Computed values

SrAg2S2 (P-3m1) was studied in r²SCAN, where its atomic volume equals 22.3 Å³/atom. ordered Ge0.5Si0.5O2 (Cmmm) was studied in PBEsol, where its atomic volume equals 8.6 Å³/atom. AgAu2Cu5 (Cmmm) was studied in HISS, where its atomic volume equals 14.1 Å³/atom. Within LDA, Li3SbS4 (I-42m) is found to have an atomic volume of 20.6 Å³/atom. Within PBEsol, Ba3Sc4O9 (R-3) is found to have an atomic volume of 14.1 Å³/atom. Within PBEsol, CaMn2O5 (Pmmn) is found to have an atomic volume of 11.3 Å³/atom. Ca3CdO4 (Pmmm) ((001) in-plane biaxial strain of -1%) was studied in PET-OMAD-S+D3(BJ) (machine-learned potential), where its atomic volume equals 12.8 Å³/atom. Cs2Ga2BiAsO (Cm) was studied in SevenNet-l3i5 (machine-learned potential), where its atomic volume equals 31.6 Å³/atom. ordered AlP0.6As0.4 (R3m) was studied in r²SCAN, where its atomic volume equals 21.5 Å³/atom. ScRhGaAl4 (P4/mmm) was studied in OFR2, where its atomic volume equals 16.6 Å³/atom. Within HSE06, SbTe5 (P2/m) is found to have an atomic volume of 32.6 Å³/atom. Within PET-MAD-S 1.6+D3(BJ) (machine-learned potential), SNF (P-421c) is found to have an atomic volume of 14.1 Å³/atom. Within MACE-MPA-0 (machine-learned potential), Ti2ZnN MAX phase (under uniaxial strain of +1.2% in the [1-100] direction) is found to have an atomic volume of 13.5 Å³/atom. Fe4Sn3 (I4/mmm) was studied in HSE06, where its atomic volume equals 18.1 Å³/atom. Within PBEsol, YTiIrZn (F-43m) is found to have an atomic volume of 17.6 Å³/atom. Within SCAN, GaPbIO6 (P312) ((0001) in-plane biaxial strain of +0.5%) is found to have an atomic volume of 13.9 Å³/atom. Within GAM, Cs2HfBr6 (R-3m) is found to have an atomic volume of 39.0 Å³/atom. NiAgCu2 (I-4m2) was studied in MACE-MPA-0 (machine-learned potential), where its atomic volume equals 13.2 Å³/atom. CuTe2 (Pnnm) was studied in r²SCAN, where its atomic volume equals 25.1 Å³/atom. MgCu2SnOSe3 (Cm) was studied in PBEsol, where its atomic volume equals 20.2 Å³/atom. Within r2SCAN+rVV10+SOC, Pb3CdTe2S2 (Pmmm) is found to have an atomic volume of 28.8 Å³/atom. Within r2SCAN+D3(BJ), BiIn3S2Te4 (R3m) is found to have an atomic volume of 29.1 Å³/atom. Within vdW-DF3-opt2, GeSe (R-3m) is found to have an atomic volume of 23.8 Å³/atom. Experiment gives GeSe (Pnma) a volume of 22.57 Å³/atom (diffraction). CsSnAlF6 (P1) was studied in r²SCAN (remark: doubtful), where its atomic volume equals 17.6 Å³/atom. Within HSE06, LaNiPdAs2 (I-4m2) is found to have an atomic volume of 18.2 Å³/atom. ordered ScCuGe0.5Sn0.5 (P3m1) was studied in SCAN, where its atomic volume equals 17.4 Å³/atom. ordered Hf0.5Zr0.5O2 (P-42_1m) was studied in PBEsol, where its atomic volume equals 12.6 Å³/atom. MoFe2Rh (I4/mmm) was studied in PBEsol, where its atomic volume equals 12.2 Å³/atom. Within BEEF-vdW, ordered SnSe1.5Te0.5 (P3m1) is found to have an atomic volume of 31.0 Å³/atom. BeZnS2 (Cm) was studied in r²SCAN, where its atomic volume equals 16.8 Å³/atom. Co4Ni3Pt3Cu2 (I4/mmm) was studied in r²SCAN, where its atomic volume equals 12.1 Å³/atom. CoCu4In (F-43m) was studied in PET-OMat-S (machine-learned potential) (remark: not the ground state), where its atomic volume equals 13.5 Å³/atom.